DFT results

We ran r2SCAN meta-GGA on Al₇AsSb₆ (I-4m2) and found that its cell volume per atom is 28.5 A^3/atom.
We ran GFN1-xTB (tight binding) on Ag₈Ta (I4/mmm) and found that its cell volume per atom is 18.4 A^3/atom.
When Co₄NbHf₅ (P4/mmm) is calculated with PET-OMat-S (machine-learned potential), the cell volume per atom is 16.6 A^3/atom.
When In₂CoSr₂O₆ (C2/m) is calculated with WC, the density of states N(E) averaged over approximately E_F ± 0.4 eV is 0.261 states/eV per atom, the spin polarisation near the Fermi level is -87.02 % and the largest local spin magnetic moment μ_spin is 2.522 Bohr magnetons.
When CuY₃Se₆ (P-1) is calculated with N12, the Debye temperature Θ_D from the average sound velocity is 218.8 K.
When NiGe₂P₃ (Cm) (on the lattice of NiSi2P3) is calculated with PBEsol+DMFT, the maximum dynamically screened moment of a d shell in the paramagnetic state is 0.069 Bohr magnetons, the maximum equal-time d-shell moment is 0.978 Bohr magnetons and the quasiparticle mass enhancement is 1.118.
We ran PET-MAD-S 1.6 (machine-learned potential) on Al₂MoTi₃ (Cmmm) and found that its lowest zone-centre optic mode frequency (negative when imaginary) is 84.88 1/cm.
We ran MGGAC on Cd₃CrTe₄ (P-43m) (on the lattice of CrCu3Te4) and found that its density of states N(E) averaged over approximately E_F ± 0.2 eV is 0.395 states/eV per atom, its spin polarisation near the Fermi level is 95.57 % and its largest local spin magnetic moment μ_spin is 4.041 Bohr magnetons.
When cubic perovskite lead titanium oxide is calculated with RS-DDH, the threshold energy for strong absorption (10 per micrometer) is 3.653 eV, the optical reflectivity at a wavelength of 589 nm is 22.14 %, the n(589 nm) is 2.777, the absorption index k at 589 nm is 0.000, the n(193 nm) is 2.614 and the absorption index k at 193 nm is 1.832. When PbTiO3 (P4mm) is measured, the refractive index is 2.668 (ceramic, at 633 nm, 300 K, ellipsometry).
When Rb₂TeSeS₄ (P1) (+1.2% uniaxial strain along [001]) is calculated with DFT-LDA, the theoretical band gap is 1.25 eV.
We ran HSE06 hybrid DFT on Ti₂WS₂Se₂Te₂ (P3m1) and found that its theoretical band gap is 0.00 eV.
When CoNiSi₄ (R-3m) (on the lattice of IrCoSi4) is calculated with DFT (PBEsol), the density of states N(E) averaged over approximately E_F ± 0.4 eV is 0.262 states/eV per atom.